Simulation summary

SnGe3O8 in P2 by GLLB-SC → computed band gap 3.6 eV
CuSc in Cmcm, (010) surface, 4.9 Å film by PBEsol → computed band gap 0.0 eV; vs experiment: bulk CuSc (CsCl type, Pm-3m): band gap 0 eV (a metal, no gap)
cubic cadmium sulfide in No. 216 by PBE0@PBE → computed band gap 2.7 eV; vs experiment: band gap 2.4 eV (zincblende, 300 K, direct)
rhombohedral Ga2TeSe in No. 160 by HSE06@PBE → computed band gap 0.7 eV; vs experiment: GaTe0.5Se0.5 (alloy, monoclinic, C2/m): band gap 1.8 eV (nanostructure, photoluminescence)
rhombohedral B2AsSb(11-20) slab in No. 160, 3.5 Å slab by HSE06 → computed band gap 1.8 eV
monoclinic Al3GaTeSe3 in No. 8 by r2SCAN+rVV10 → computed band gap 1.3 eV
YNbO4 in I-4m2 by HSE06@PBE → computed band gap 3.8 eV; vs experiment: YNbO4 (C2/c): band gap 4.4 eV (transmittance)
ilmenite cadmium titanate(10-11) slab in No. 148, 13.0 Å slab by revPBE → computed band gap 2.9 eV; vs experiment: CdTiO3 (R-3): band gap 4.0 eV (film, 151.04 nm, UV-Vis transmission)
monoclinic Y2ScInN4 in No. 8 by rev-vdW-DF2 → computed band gap 1.0 eV
rhombohedral KYS2(11-20) slab in No. 166, 4.1 Å slab by revPBE → computed band gap 3.2 eV; vs experiment: KYS2 (R-3m): band gap 4.01 eV (doped, band edge in photoluminescence excitation)
monoclinic GeSiO4(001) slab in No. 4, 14.1 Å slab by HSE06@PBE → computed band gap 4.9 eV
defect chalcopyrite cadmium thiogallate by PW91 → computed band gap 2.3 eV; vs experiment: band gap 3.44 eV (defect chalcopyrite, 298 K)
monoclinic Be2Br3Cl in No. 8 by HSE06 → computed band gap 6.7 eV
SnSSe in P3m1 by r2SCAN+D3(BJ) → computed band gap 0.9 eV; vs experiment: SnSSe (alloy, P-3m1): band gap 1.59 eV (nanostructure, diffuse reflectance)
orthorhombic ScNbSi2 in No. 26 by r²SCAN → computed band gap 0.0 eV
hexagonal tungsten disulfide (WS2) in No. 194, 2D slab, 1-layer by LDA → computed band gap 2.0 eV; vs experiment: WS2 (2H, P63/mmc): optical gap 1.99 eV (monolayer, film, photoluminescence)
cubic tin disulfide (SnS2) in No. 227, (001) facet, 5.2 Å slab by HSE06 → computed band gap 2.3 eV; vs experiment: bulk SnS2 (2H, P-3m1): band gap 2.2 eV (indirect)
rhombohedral Ti3Nb3Bi2(10-10) slab in No. 155, 8.7 Å slab by PBEsol → computed band gap 0.0 eV
rhombohedral Si2GeSn(11-20) slab in No. 160, H-capped slab of thickness 8.2 Å by HSE06 → computed band gap 1.8 eV
monoclinic KO3Cl(010) slab, 11.2 Å slab by PBE+D3 → computed band gap 4.7 eV; vs experiment: bulk KO3Cl (P21/m): band gap 8.0 eV (reflection and photoemission yield spectra)
monoclinic NbSnS2Se2 in No. 8, 2D slab, 1-layer by PW91 → computed band gap 0.0 eV
zinc-blende CdTe in F-43m by PBE0@PBE → computed band gap 2.1 eV; vs experiment: band gap 1.45 eV (298 K)
Cu2O in Pn-3m by WC → computed band gap 0.5 eV; vs experiment: band gap 2.17 eV (cuprite)
monoclinic YAlSc4In2N8 in No. 12 by TPSS → computed band gap 1.2 eV